First-principles data

Calculations on AlB2-type ScB$_{2}$ (P6/mmm) with DFT (PBEsol) yield a volume per atom of 9.9 Å3/atom. In the lab, ScB2 (P6/mmm) shows a volume of 10.08 Å³/atom (diffraction).

With Vashishta (force field), we obtain for cubic InP (F-43m) (+1.5% biaxial (111) strain at constant perpendicular cell length) a strain-induced change in total energy of 5.736 meV per atom and a direction-averaged in-plane stress σ$_{ip}$ (positive for tension) of 2.332 GPa.

With DFT (PBEsol), we obtain for ordered Ga$_{0.5}$Al$_{0.5}$N (P4/mmm) ((001) plane strained biaxially by +1.2%) a lattice constant a of 2.961 Å, a c-axis length of 4.101 Å, a crystallographic density D$_{x}$ of 5.759 g/cm³, a ⟨d$_{NN}$⟩ of 2.050 Å, a shortest bond length from Ga to its first coordination sphere of 2.050 Å and a longest Ga bond length in the first coordination shell of 2.094 Å.

With PET-MAD-S 1.6 (machine-learned potential), we obtain for ordered Sn$_{0.25}$Si$_{0.75}$ (P3m1) ((0001) plane strained biaxially by -1%) a volume per atom of 23.2 Å3/atom.

With DFT (PBEsol), we obtain for PbPtSeTe (R3m) a crystallographic density D$_{x}$ of 10.13 g/cm³, a ⟨d$_{NN}$⟩ of 2.759 Å, a lattice constant a of 3.796 Å, a c-axis length of 23.98 Å and an average Pt-site bond length (6 nearest neighbors) of 2.608 Å.

With r2SCAN meta-GGA, we obtain for HfNbC$_{2}$ (I4$_{1}$/amd) (at the lattice parameters of HfZrC$_{2}$) a DOS near E$_{F}$ (about ±0.2 eV) of 0.283 states/eV per atom.

Calculations on CaGa (Cmcm) with BLYP yield a volume per atom of 27.2 Å3/atom.

Calculations on SrGaSiH (P3m1) ((0001) plane strained biaxially by +2%) with DFT (PBE) yield a calculated min. direct gap of 0.595 eV.

With DFT-LDA, we obtain for MgZnSSe (P3m1) (at 6 GPa) an effective mass of electrons of 0.18 m_0.

With MACE-MPA-0 (machine-learned potential), we obtain for cristobalite-type BPO4 (I-4) a formation energy from the elements of -2.48 eV atom⁻¹.

Calculations on GaAl2BN4 (I-42m) with DFT-LDA yield a m$_{h}$* (harmonic average over directions) of 0.633 m_0.

With r2SCAN meta-GGA, we obtain for ZrNi$_{2}$Ga (Fm-3m) (at the lattice parameters of TiNi$_{2}$Ga) a net magnetic moment μ of 0.00 Bohr magnetons per atom.